DFT results

Task: estimate the MACE-MPA-0+D3(BJ) (machine-learned potential) result for MgCd2SeTe2 [#8] (+1.5% uniaxial strain along [010]).
Answer: volume per atom 32.2 Å3/atom

Task: estimate the vdW-DF2 result for Ba3ZrSn2O9 [#25] (on the lattice of Ba3ZrTi2O9).
Answer: average electron effective mass 0.27 m_e

Q: What does MACE-MPA-0+D3(BJ) (machine-learned potential) give for In3Ga4AlSe8 [#156] (+2% uniaxial strain along [1-100])?
A: The volume per atom is 26.9 Å3/atom.

Task: estimate the GGA-PBEsol result for argutite (germania) (remark: doubtful: it includes the strain energy of another functional's geometry).
Answer: formation energy per atom -1.76 eV per atom
As measured, GeO2 (P42/mnm) has a formation enthalpy of -580.1 kJ/mol (298.15 K).

Task: estimate the DFT-LDA result for In2Ga3Al3N8 [#8] (remark: doubtful: it includes the strain energy of another functional's geometry).
Answer: formation energy per atom -0.94 eV per atom

Task: estimate the HSE06@PBE result for Al5InSb6 [P31m].
Answer: calculated band-gap energy 1.43 eV

Q: What does PET-MAD-S 1.6 (machine-learned potential) give for rock salt lanthanum bismuthide (on the lattice of LaSb)?
A: The bulk modulus B0 is 45 GPa.
In the lab, LaBi (rock salt (B1), Fm-3m) shows a bulk modulus of 52 GPa (powder, high-pressure synchrotron XRD).

Task: estimate the SevenNet-l3i5+D3(BJ) (machine-learned potential) result for wurtzite zinc(II) oxide [#186] (-1.6% biaxial strain in the (0001) plane).
Answer: softest optical mode frequency at q = 0 (negative if unstable) 84.77 cm^-1

Task: estimate the GGA-PBEsol result for ordered NiSi0.25Ge0.75 [#6] (+1% biaxial strain in the (100) plane).
Answer: cell length a 5.236 Å, cell length b 3.433 Å, c-axis lattice parameter 5.757 Å, density 7.716 g/cm^3, mean NN distance 2.313 Å and shortest Ge nearest-neighbour distance 2.323 Å

Task: estimate the PBEsol+D3(BJ) result for GaAl2As3 [#156] (on the lattice of GaAl2P3).
Answer: calculated minimum vertical band gap 1.859 eV

Q: What does GGA-PBE give for IrMoO5 [#38] (+1.5% biaxial strain in the (001) plane)?
A: The volume per atom is 13.6 Å3/atom.

Task: estimate the SevenNet-l3i5 (machine-learned potential) result for O'3-sodium nickelate (-1.2% biaxial strain in the (001) plane).
Answer: elastic strain energy 1.856 meV/atom and average in-plane stress (tensile positive) -2.453 GPa

Task: estimate the GGA-PBEsol result for Ti4Al3Ru [Im-3m].
Answer: softest optical mode frequency at q = 0 (negative if unstable) -51.68 cm^-1

Task: estimate the GGA-PBEsol result for alpha-quartz SiO2 [P3221].
Answer: average electron effective mass 0.50 m_e
In the lab, SiO2 (amorphous) shows an electron mass of 0.5 m_e (film, tunnelling effective mass, thermally grown thin oxide, Fowler-Nordheim tunnelling).

Q: What does r²SCAN+rVV10 give for MgZn7S6Se2 [#156] (-1.5% biaxial strain in the (0001) plane)?
A: The mh* (harmonic average over directions) is 0.440 m_e.

Task: estimate the vdW-DF result for Ti2AgZn [#123].
Answer: magnetization M 0.25 μB/atom